Simulation summary

Calculations on Al1 Au1 Hf1 (R3m) with r²SCAN yield an enthalpy of formation of -0.58 eV atom⁻¹. Calculations on Ga1 Lu1 O3 (R3c) with r²SCAN yield an enthalpy of formation of -2.92 eV atom⁻¹. Calculations on β-LiFePO4 with PBE yield an enthalpy of formation of -1.92 eV atom⁻¹. When LiFePO4 (Pnma) is measured, the formation enthalpy is -1616 kJ/mol (high-temperature drop calorimetry). With PBE, we obtain for O3 Pd2 (R-3c) an enthalpy of formation of -0.28 eV atom⁻¹. Calculations on Cl2 Cr1 (R-3) with r²SCAN+U yield an enthalpy of formation of -1.27 eV atom⁻¹. Experiment gives Cl2 Cr1 (Pnnm) a formation enthalpy of -94.56 kcal/mol (298 K). With r²SCAN, we obtain for Ca1 Co3 Si2 (Imma) an enthalpy of formation of -0.40 eV atom⁻¹. Calculations on B2 Lu4 O9 (P21/c) with PBE0 yield an enthalpy of formation of -3.35 eV atom⁻¹. With r²SCAN, we obtain for Tl2La2Ti3O10 (I4/mmm) an enthalpy of formation of -3.08 eV atom⁻¹. Calculations on B1 K1 O4 Pb1 (Pnma) with r²SCAN yield an enthalpy of formation of -1.81 eV atom⁻¹. Calculations on Ti5SiBi2 (I4/mcm) with r²SCAN yield an enthalpy of formation of -0.43 eV atom⁻¹. Calculations on Al2 Rh1 (I4/mmm) with r²SCAN yield an enthalpy of formation of -0.84 eV atom⁻¹. With r²SCAN+rVV10, we obtain for Gd1 Mg1 Ni3 Pt1 (R3m) an enthalpy of formation of -0.52 eV atom⁻¹. Calculations on Li2Cu3Al (Pmmm) with r²SCAN yield an enthalpy of formation of -0.07 eV atom⁻¹. With r²SCAN, we obtain for BaPr2MnS5 (I4/mcm) an enthalpy of formation of -2.13 eV atom⁻¹. Calculations on La2 Li1 O6 Os1 (C2/m) with HSE06 yield an enthalpy of formation of -2.54 eV atom⁻¹. Calculations on LaCoGeH2 (P-6m2) with r²SCAN+rVV10 yield an enthalpy of formation of -0.52 eV atom⁻¹.